Calculated properties

La2ScLuO6 [Pm]; SevenNet-0 (machine-learned potential); volume 15 Å³ per atom
rutile molybdenum(IV) oxide; LDA; volume 11 Å³ per atom [observed: volume = 11.02 Å³/atom (diffraction)]
copper gallium aluminum oxide (Cu<sub>2</sub>GaAlO<sub>4</sub>) [P-3m1, #164]; PBEsol; mean electron mass 0.52 electron masses
indium(II) sulfide [C2/m, #12]; HSE06@PBE; theoretical band gap 1.4 eV [observed: InS (β, orthorhombic, Pnnm): band gap = 2.07 eV (indirect)]
NbWO4, sheet; PBE; density of states within about 0.2 eV of the Fermi level 0.332 states/eV per atom
TaAl [P4/mmm], +2% uniaxial strain along [001]; PBE (remark: without LO-TO splitting); top optical phonon 276 cm⁻¹
Mg<sub>2</sub>Zn<sub>4</sub>SSe<sub>5</sub> [P3m1, #156], ε<sub>biax</sub> = -0.8% in the (0001) plane; MACE-MPA-0+D3(BJ) (machine-learned potential); volume 23 Å³ per atom
titania [P3<sub>2</sub>21, #154]; LDA; volume 19 Å³ per atom [observed: TiO2 (P42/mnm): volume = 10.38 Å³/atom (diffraction)]
MgAl [R-3m], -1% uniaxial strain along [1-100]; PBEsol; theoretical band gap 0.0 eV [observed: unstrained MgAl (phase not stated): band gap = 0 eV (metallic, no gap)]
hafnium zirconium oxide (HfZr<sub>3</sub>O<sub>8</sub>) [Amm2, #38]; rev-vdW-DF2; mean electron mass 0.84 electron masses
barium zirconium lead oxide (Ba<sub>2</sub>ZrPbO<sub>6</sub>) [Fm-3m, #225]; WC (remark: doubtful); hole mass (harmonic mean over directions) 1.248 m_e
Be3CdS3Se [R3m]; PET-OMat-S (machine-learned potential); lowest optical phonon at the zone centre (negative if imaginary) 46.82 cm⁻¹
thortveitite-type Mg2As2O7 [C2/m]; PBE+D3(BJ); hole mass (harmonic mean over directions) 1.386 m_e
cadmium aluminum gallium sulfide (CdAlGaS<sub>4</sub>) [I-4, #82]; PBE; mean electron mass 0.24 electron masses
scandium aluminum oxide (Sc<sub>3</sub>AlO<sub>6</sub>) [R-3, #148], same cell size and shape as AlIn<sub>3</sub>O<sub>6</sub>; LDA (remark: doubtful); hole mass (harmonic mean over directions) 2.826 m_e
EuRe<sub>2</sub>BSi [Cmcm, #63]; PBE+U; energy of formation -0.2 eV per atom
B4N3P [P-6m2]; MACE-MPA-0+D3(BJ) (machine-learned potential) (remark: without LO-TO splitting); top optical phonon 1605 cm⁻¹
intermetallic Ag<sub>2</sub>NiSn [P4/nmm, #129], ε<sub>biax</sub> = -4.5% in the (001) plane; PBEsol; volume 16 Å³ per atom
Y<sub>2</sub>SbTe<sub>2</sub>S [P-3m1, #164]; r2SCAN; volume 28 Å³ per atom
iron oxide (Fe<sub>3</sub>O<sub>5</sub>) [Amm2, #38], sheared by +4.5% between the [010] and [100] axes; PBE; spin polarisation near the Fermi level -37.25 %; largest spin moment on one atom 3.461 μB; energy relative to the unstrained cell 4.410 meV/atom; shear stress 2.873 GPa
zinc-blende gallium(III) nitride, ε_[001] = +1.6%, uniaxial; revPBE+D3; energy relative to the unstrained cell 1.394 meV/atom; uniaxial stress, positive in tension 2.575 GPa
HFeSe<sub>2</sub> [P-1, #2], 6 GPa; LDA; volume 14 Å³ per atom
intermetallic Ru<sub>2</sub>PtNi [P3m1, #156], ε<sub>biax</sub> = -1% in the (0001) plane; r2SCAN (remark: doubtful: the average over energy may be far from the value at the Fermi level itself, and can even change the other way); density of states within about 0.2 eV of the Fermi level 1.229 states/eV per atom
indium copper oxide (InCu<sub>7</sub>O<sub>4</sub>) [C2/m, #12], ε<sub>biax</sub> = +1.5% in the (001) plane; PBE; energy relative to the unstrained cell 0.483 meV/atom; mean in-plane stress, positive in tension 0.559 GPa